Calculated properties

Within r²SCAN+D3(BJ), HfTiS4 [P-3m1] is found to have a lattice constant a of 3.529 Å, a lattice constant c of 46.16 Å, a density of 4.730 g/cm³ and a mean distance to the nearest neighbour of 2.482 Å.

Within HSE06+D3, C2H18CdN2O12S2 [P-1] is found to have a lattice constant a of 6.870 Å, a lattice constant b of 7.208 Å, a lattice constant c of 7.349 Å, a density of 2.229 g/cm³, a mean distance to the nearest neighbour of 1.176 Å and a shortest distance from O to its first shell of neighbours of 0.978 Å. Experimentally, it has a = 6.911, b = 7.306, c = 7.363 Å (single crystal, 293 K, single-crystal X-ray diffraction, on the paper's own axes).

Ni3Sn [P6_3/mmc] (-1% uniaxial strain along [0001]) was studied in r2SCAN, where its lattice constant a equals 5.266 Å, its lattice constant c equals 4.168 Å, its density equals 9.782 g/cm³, its mean distance to the nearest neighbour equals 2.542 Å, its shortest distance from Ni to its first shell of neighbours equals 2.516 Å and its longest distance from Ni to its first shell of neighbours equals 2.750 Å. Experiment gives unstrained Ni3Sn (Mg3Cd type (D0_19), low-temperature form, P63/mmc) a = 5.309, c = 4.255 Å (Sn-rich limit of homogeneity range).

Cd5S4Se [I4/m] (+1% uniaxial strain along [001]) was studied in r2SCAN, where its lattice constant a equals 8.681 Å, its lattice constant c equals 5.567 Å, its density equals 6.089 g/cm³, its mean distance to the nearest neighbour equals 2.697 Å, its shortest distance from S to its first shell of neighbours equals 2.679 Å and its longest distance from S to its first shell of neighbours equals 2.784 Å.

Ga3Al2N4P [R3m] was studied in r2SCAN, where its lattice constant a equals 3.261 Å, its lattice constant c equals 40.75 Å, its density equals 4.649 g/cm³, its mean distance to the nearest neighbour equals 1.958 Å, its shortest distance from Ga to its first shell of neighbours equals 1.941 Å and its longest distance from Ga to its first shell of neighbours equals 1.988 Å.

anatase TiO2 (+2% biaxial strain in the (001) plane) was studied in PBEsol, where its lattice constant a equals 3.849 Å, its lattice constant c equals 9.298 Å, its density equals 3.851 g/cm³, its mean distance to the nearest neighbour equals 1.958 Å, its shortest distance from Ti to its first shell of neighbours equals 1.958 Å and its longest distance from Ti to its first shell of neighbours equals 1.963 Å. Experiment gives unstrained TiO2 (anatase, I41/amd) a = 3.776, c = 9.486 Å and a density of 3.9 g/cm³ (specific gravity).

Within PBEsol, MnAg2 [C2/m] (+0.5% biaxial strain in the (010) plane) is found to have a lattice constant a of 9.044 Å, a lattice constant b of 3.901 Å, a lattice constant c of 5.687 Å, a density of 9.447 g/cm³, a mean distance to the nearest neighbour of 2.763 Å and a shortest distance from Ag to its first shell of neighbours of 2.785 Å.

BeHgC2N4 [C222] was studied in r2SCAN, where its lattice constant a equals 4.745 Å, its lattice constant b equals 8.936 Å, its lattice constant c equals 4.946 Å, its density equals 4.587 g/cm³ and its mean distance to the nearest neighbour equals 1.421 Å.

Within r2SCAN, Pb3Te2Br2 [C2/m] (+0.75% biaxial strain in the (001) plane) is found to have a lattice constant a of 15.28 Å, a lattice constant b of 4.613 Å, a lattice constant c of 7.948 Å, a density of 6.336 g/cm³, a mean distance to the nearest neighbour of 3.082 Å and a shortest distance from Pb to its first shell of neighbours of 3.048 Å.

KNaCdSnS4 [I-4] was studied in HSE06, where its lattice constant a equals 6.961 Å, its lattice constant c equals 9.032 Å, its density equals 3.199 g/cm³, its mean distance to the nearest neighbour equals 2.563 Å, its shortest distance from Na to its first shell of neighbours equals 2.801 Å and its longest distance from Na to its first shell of neighbours equals 2.801 Å.

Within HSE06+D3, Ga2Te5 [Cmc2_1] is found to have a lattice constant a of 4.150 Å, a lattice constant b of 16.18 Å, a lattice constant c of 13.63 Å, a density of 5.642 g/cm³, a mean distance to the nearest neighbour of 2.659 Å and a shortest distance from Ga to its first shell of neighbours of 2.567 Å. As measured, Ga2Te5 (tetragonal, I4/m) has a density of 5.85 g/cm³.

Within HSE06, ScB4N5 [I-4] is found to have a lattice constant a of 5.984 Å, a lattice constant c of 3.968 Å, a density of 3.699 g/cm³ and a mean distance to the nearest neighbour of 1.607 Å.

Within r2SCAN, Mg2HfBiO6 [R3] (-2.4% biaxial strain in the (0001) plane) is found to have a lattice constant a of 5.235 Å, a lattice constant c of 14.65 Å, a density of 7.625 g/cm³, a mean distance to the nearest neighbour of 2.031 Å, a shortest distance from Bi to its first shell of neighbours of 2.175 Å and a longest distance from Bi to its first shell of neighbours of 2.312 Å.

Within HSE06, Cs4IrS4 [C2/m] (-1.5% uniaxial strain along [100]) (remark: not the ground state) is found to have a lattice constant a of 11.10 Å, a lattice constant b of 8.061 Å, a lattice constant c of 7.499 Å, a density of 4.300 g/cm³, a mean distance to the nearest neighbour of 2.820 Å and a shortest distance from Cs to its first shell of neighbours of 3.447 Å.

Within HSE06, ZnN6 [C2] (-2% biaxial strain in the (001) plane) is found to have a lattice constant a of 10.94 Å, a lattice constant b of 5.634 Å, a lattice constant c of 7.371 Å, a density of 2.445 g/cm³, a mean distance to the nearest neighbour of 1.280 Å and a shortest distance from N to its first shell of neighbours of 1.133 Å.

open-framework Si (Si24) [Cmcm] was studied in HSE06, where its lattice constant a equals 3.822 Å, its lattice constant b equals 10.68 Å, its lattice constant c equals 12.67 Å, its density equals 2.164 g/cm³, its mean distance to the nearest neighbour equals 2.337 Å and its shortest distance from Si to its first shell of neighbours equals 2.332 Å. Experimentally, it has a = 3.818, b = 10.692, c = 12.637 Å (powder X-ray diffraction, on the paper's own axes) and a density of 2.163 g/cm³ (Si24).

Within r2SCAN, Mo3Ru4Co [Cmm2] is found to have a lattice constant a of 5.385 Å, a lattice constant b of 7.615 Å, a lattice constant c of 5.449 Å, a density of 11.16 g/cm³ and a mean distance to the nearest neighbour of 2.602 Å.

YP5 [P21/m] (+1% uniaxial strain along [100]) was studied in HSE06, where its lattice constant a equals 4.994 Å, its lattice constant b equals 9.356 Å, its lattice constant c equals 5.326 Å, its density equals 3.327 g/cm³, its mean distance to the nearest neighbour equals 2.290 Å and its shortest distance from P to its first shell of neighbours equals 2.153 Å.

Within r2SCAN, In6N4PAs [P3m1] (+1% biaxial strain in the (0001) plane) is found to have a lattice constant a of 3.777 Å, a lattice constant c of 18.64 Å, a density of 6.133 g/cm³, a mean distance to the nearest neighbour of 2.239 Å, a shortest distance from P to its first shell of neighbours of 2.444 Å and a longest distance from P to its first shell of neighbours of 2.569 Å.

Within r2SCAN, Sc4PdPt2Ga [R-3m] (+1.5% uniaxial strain along [0001]) is found to have a lattice constant a of 4.648 Å, a lattice constant c of 23.23 Å, a density of 8.555 g/cm³, a mean distance to the nearest neighbour of 2.831 Å, a shortest distance from Sc to its first shell of neighbours of 2.813 Å and a longest distance from Sc to its first shell of neighbours of 3.299 Å.

Mg6Rh2Pt [P-3m1] (-1% biaxial strain in the (0001) plane) was studied in r2SCAN, where its lattice constant a equals 4.461 Å, its lattice constant c equals 8.548 Å, its density equals 6.162 g/cm³, its mean distance to the nearest neighbour equals 2.654 Å, its shortest distance from Pt to its first shell of neighbours equals 2.561 Å and its longest distance from Pt to its first shell of neighbours equals 2.696 Å.

NiF3 [R-3] was studied in PBEsol, where its lattice constant a equals 4.773 Å, its lattice constant c equals 12.89 Å, its density equals 4.530 g/cm³ and its mean distance to the nearest neighbour equals 1.842 Å.

In2Si2O7 [C2/m] (-1% uniaxial strain along [001]) was studied in PBEsol, where its lattice constant a equals 6.651 Å, its lattice constant b equals 8.696 Å, its lattice constant c equals 4.684 Å, its density equals 4.997 g/cm³, its mean distance to the nearest neighbour equals 1.723 Å and its shortest distance from Si to its first shell of neighbours equals 1.619 Å. Experiment gives In2Si2O7 (C2/m) a = 6.626, b = 8.604, c = 4.707 Å (single crystal, 300 K, single-crystal X-ray diffraction, on the paper's own axes). Experiment gives unstrained In2Si2O7 (C2/m) a density of 5112 kg/m³.

Within r2SCAN, Hf3TiO8 [Pmmm] is found to have a lattice constant a of 3.532 Å, a lattice constant b of 4.981 Å, a lattice constant c of 7.025 Å, a density of 9.558 g/cm³, a mean distance to the nearest neighbour of 2.132 Å and a shortest distance from Ti to its first shell of neighbours of 2.105 Å.

Mg3MnO4 [Pmmm] was studied in PBEsol, where its lattice constant a equals 3.002 Å, its lattice constant b equals 4.260 Å, its lattice constant c equals 6.055 Å, its density equals 4.114 g/cm³ and its mean distance to the nearest neighbour equals 2.109 Å.

Within PBEsol, Na2BeGeP2 [P3m1] is found to have a lattice constant a of 3.639 Å, a lattice constant c of 10.12 Å, a density of 2.712 g/cm³ and a mean distance to the nearest neighbour of 2.504 Å.

Within r2SCAN, C12H30I4N2 [C2/m] (at 1.5 GPa) is found to have a lattice constant a of 25.34 Å, a lattice constant c of 5.455 Å, a density of 2.378 g/cm³, a mean distance to the nearest neighbour of 1.252 Å, a shortest distance from N to its first shell of neighbours of 1.489 Å and a longest distance from N to its first shell of neighbours of 1.506 Å. Measurements on C12H30I4N2 (C2/m) find a = 25.963, b = 7.559, c = 5.826 Å (single crystal, 295 K, single-crystal X-ray diffraction, on the paper's own axes).

Pb4SnS3Se2 [I4/mmm] (+3.6% biaxial strain in the (110) plane) was studied in r2SCAN, where its lattice constant a equals 4.332 Å, its lattice constant c equals 31.22 Å, its density equals 6.817 g/cm³, its mean distance to the nearest neighbour equals 2.949 Å, its shortest distance from Sn to its first shell of neighbours equals 2.998 Å and its longest distance from Sn to its first shell of neighbours equals 3.127 Å.

TiWN2 [P3m1] (+0.8% uniaxial strain along [1-100]) was studied in PBEsol, where its lattice constant a equals 3.066 Å, its lattice constant c equals 11.62 Å, its density equals 9.171 g/cm³, its mean distance to the nearest neighbour equals 1.942 Å, its shortest distance from W to its first shell of neighbours equals 1.936 Å and its longest distance from W to its first shell of neighbours equals 2.086 Å.

Within r2SCAN, YNbO4 [P-4m2] is found to have a lattice constant a of 3.571 Å, a lattice constant c of 5.395 Å, a density of 5.935 g/cm³ and a mean distance to the nearest neighbour of 2.093 Å. When YNbO4 (C2/c) is measured, the density is 5.52 g/cm³.

Within HSE06, Ba5Sb2OTe [P4/mmm] is found to have a lattice constant a of 5.204 Å, a lattice constant c of 12.79 Å, a density of 5.148 g/cm³ and a mean distance to the nearest neighbour of 3.141 Å.

Within r2SCAN, a two-dimensional (2D) nanosheet of BiSb3SeTe5 (+4% uniaxial strain in its plane, at right angles to a shortest lattice vector) is found to have a lattice constant a of 4.251 Å, a lattice constant b of 7.724 Å, a mean distance to the nearest neighbour of 2.917 Å, a height between the outermost atoms of 7.444 Å, a shortest distance from Te to its first shell of neighbours of 2.909 Å and a longest distance from Te to its first shell of neighbours of 3.465 Å.